Calculated properties

Within HSE06@PBE, 10H-SiC in P3m1 (ε_biax = +1.2% in the (0001) plane) is found to have a computed min. direct gap of 4.157 eV. In the lab, unstrained SiC (3C, F-43m) shows a smallest direct gap of 6.0 eV (298 K).
W6MoN7 in P-6m2 (+3% biaxial strain in the (11-20) plane) was studied in GGA-PBEsol, where its strain along the (11-20) plane normal equals -1.789 %.
Within GGA-PBE, tetragonal Sm2CrB2 in P4_2/mnm is found to have a lattice parameter a of 5.829 Å and a c-axis length of 10.39 Å.
Within GGA-PBEsol, Fe7Co4Ni3 in P4/mmm (-0.75% uniaxial strain along [001]) is found to have a magnetic moment per atom of 2.0 μB/atom.
Within r2SCAN+rVV10, half-Heusler LiCdP in F-43m is found to have a hole effective mass m_h* harmonically averaged over directions of 0.202 m_0.
trigonal ordered GaTe0.5Se0.5 in P3m1 (+1.6% equibiaxial strain in (0001), other strain components zero) was studied in HSE06@PBE, where its computed E_gap equals 0.7 eV. Experimentally, GaTe0.5Se0.5 (alloy, monoclinic, C2/m) has a band gap of 1.8 eV (nanostructure, photoluminescence).
Within MACE-MPA-0 (machine-learned potential), an isolated sheet of BiSbSe3 is found to have a lowest optical phonon frequency at Γ (imaginary shown as negative) of 44.27 cm⁻¹.
orthorhombic GaAl2P3 in Imm2 was studied in GFN1-xTB (tight binding), where its volume equals 22 Å³ per atom.
Sn2GeSiO8 in Cmm2 was studied in MACE-MPA-0 (machine-learned potential), where its volume equals 11 Å³ per atom.
Within PET-MAD-S 1.6 (machine-learned potential), orthorhombic Zr3NbTi4Si8 in Pmm2 (ε_biax = +0.8% in the (010) plane) is found to have a strain energy of 1.081 meV atom⁻¹ and an average in-plane normal stress (+ tensile, − compressive) of 1.336 GPa.
Within r²SCAN, SnSi7C8 in P3m1 is found to have a lowest optical phonon frequency at Γ (imaginary shown as negative) of 80.75 cm⁻¹, a direction-averaged optical dielectric constant of 6.948, a directionally averaged long-wavelength refractive index of 2.636 and a n_e − n_o of 0.079.
Within SevenNet-l3i5 (machine-learned potential), tetragonal BaPbSn2S6 in P4/mmm (remark: without LO-TO splitting) is found to have a highest optical phonon frequency at Γ of 302 cm⁻¹.
monoclinic LiSbS2 in C2/c was studied in MACE-MPA-0 (machine-learned potential), where its energy difference ΔE with respect to the P3m1 phase equals -101.6 meV atom⁻¹.
Within GGA-PBEsol, KScHf2O6 in Amm2 is found to have a hole effective mass m_h* harmonically averaged over directions of 1.755 m_0.
beta-TaNO (ε_biax = +1.6% in the (010) plane) was studied in HSE06@PBE, where its computed min. direct gap equals 3.595 eV. In the lab, unstrained TaNO (P21/c) shows a smallest direct gap of 2.67 eV (powder, optical).
Within LDA, LiH in Fm-3m (-2% uniaxial strain along [111]) is found to have a low-frequency dielectric constant of 14. In experiments on unstrained LiH (Fm-3m), the static permittivity is 12.9 (298 K, 7Li isotope).
Within PET-OMAD-S+D3(BJ) (machine-learned potential), tetragonal YSc2InN4 in I-4m2 is found to have a C44 of 127.0 GPa, an isotropic Poisson ratio (VRH) of 0.225, a polycrystalline P-wave velocity of 7.670 km s⁻¹, an isotropic aggregate V_S of 4.571 km s⁻¹ and a Debye temperature Θ_D from the average sound velocity of 657.2 K.
Within PBE+D3(BJ), trigonal ordered MoS0.5Se1.5 in P-3m1 (P-3m1 ordering, 20% unlike pairs) is found to have a density of 6.679 g cm⁻³, an average nearest-neighbor distance ⟨d_NN⟩ of 2.486 Å, a lattice parameter a of 3.244 Å and a c-axis length of 25.15 Å.
orthorhombic AlB5P6 in Amm2 was studied in GFN1-xTB (tight binding), where its volume equals 18 Å³ per atom.
cubic Ca3NP in Pm-3m was studied in GGA-PBEsol, where its computed min. direct gap equals 0.694 eV.
trigonal MgHgZnS3 in P3m1 was studied in PBE0@PBE, where its computed min. direct gap equals 2.636 eV.
Within MACE-MPA-0 (machine-learned potential), monoclinic W2Re2S3Te5 in Pm (remark: doubtful: it includes the strain energy of another functional's geometry) is found to have a ΔE_f of -0.2 eV per atom.
tetragonal TiNbRu2 in P4/mmm (ε_biax = -1% in the (001) plane) was studied in GGA-PBE, where its volume equals 15 Å³ per atom.
Within GGA-PBE, orthorhombic Hf2ZrTiN4 in Cmmm (+3.6% shear, axes [001] and [010]) is found to have a computed E_gap of 0.0 eV.